Within GGA-PBE, half-Heusler MgAuSn in F-43m (at 1.5 GPa) is found to have an atomic volume of 23 Å³/atom. Experimentally, MgAuSn (F-43m) at ambient pressure has a volume of 21.95 Å³/atom (diffraction).

ordered Ge0.5Si2.5N4 in Pm (+1.6% uniaxial strain along [100]) was studied in CHGNet 0.3.0 (machine-learned potential), where its atomic volume equals 11 Å³/atom.

cotunnite (PbCl2) in Pnma was studied in vdW-DF-C09, where its atomic volume equals 25 Å³/atom. In the lab, it shows a volume of 25.91 Å³/atom (diffraction).

Within GGA-PBE, BaNi2Bi2O in P4/mmm (remark: doubtful) is found to have an atomic volume of 21 Å³/atom.

ZnAl2GeO6 in P-6m2 (at 3 GPa) was studied in r2SCAN+D3(BJ), where its atomic volume equals 10 Å³/atom.

HfSi3C4 in P3m1 (at 10 GPa) was studied in PET-OMAD-S (machine-learned potential), where its atomic volume equals 11 Å³/atom.

Within LDA, SnS in F-43m is found to have an atomic volume of 32 Å³/atom. Experiment gives SnS (Pnma) a volume of 24.19 Å³/atom (diffraction).

Within GGA-PBEsol, ZrAgTeSe in R3m (at 8 GPa) is found to have an atomic volume of 21 Å³/atom.

Within GGA-PBEsol, ZnSc2GeO6 in P-6m2 is found to have an atomic volume of 11 Å³/atom.

S in Pm-3m was studied in r2SCAN+rVV10, where its atomic volume equals 17 Å³/atom. Experimentally, S (Fddd) has a volume of 25.76 Å³/atom (298 K, diffraction).

Within GFN1-xTB (tight binding), SnGe in P63/mmc (remark: doubtful: it relaxed to a cell whose proportions differ from the given one's by over 8%) is found to have an atomic volume of 21 Å³/atom.

ordered Hf0.5Zr0.5N in P4/mmm (+3% biaxial strain in the (001) plane) was studied in GGA-PBE, where its atomic volume equals 12 Å³/atom.

WRuO4 in P-421m (+2% biaxial strain in the (001) plane) was studied in PET-OMat-S (machine-learned potential), where its atomic volume equals 12 Å³/atom.

Within r²SCAN, ZnAl2 in P-3m1 (-2% biaxial strain in the (0001) plane) (remark: doubtful: the k-mesh, or the interpolation on it, may be too coarse) is found to have an atomic volume of 15 Å³/atom.

Within optB88-vdW, In2AlAs2Sb in Imm2 (+2.4% uniaxial strain along [001]) is found to have an atomic volume of 30 Å³/atom.

CuBiAsCl in R3m (at 1 GPa) was studied in PBE+D3(BJ), where its atomic volume equals 26 Å³/atom.

Within rVV10, GeNb3C3Sn in P3m1 is found to have an atomic volume of 18 Å³/atom.

Within SevenNet-0+D3(BJ) (machine-learned potential), CuPt-ordered InGaAs2 in R3m is found to have an atomic volume of 26 Å³/atom.

Hf3GeO8 in P-4m2 was studied in GGA-PBEsol, where its atomic volume equals 11 Å³/atom.

Within GGA-PBEsol, ordered Mg0.5Zn0.5O in R-3m (-2.4% uniaxial strain along [1-100]) is found to have an atomic volume of 9 Å³/atom.

Within GGA-PBEsol, Nb4CoSi in P4/mcc is found to have an atomic volume of 16 Å³/atom.

Cs4BiTaCl12 in P-3m1 was studied in PW91, where its atomic volume equals 35 Å³/atom.

Within PW91, fluorite-type CoSi2 in Fm-3m (+2.4% biaxial strain in the (001) plane) is found to have an atomic volume of 13 Å³/atom. When unstrained CoSi2 (Fm-3m) is measured, the volume is 12.87 Å³/atom (diffraction).

Within LAK, zinc-blende AlAs in F-43m (-1% biaxial strain in the (001) plane) is found to have an atomic volume of 23 Å³/atom. Experiment gives unstrained AlAs (F-43m) a volume of 22.67 Å³/atom (diffraction).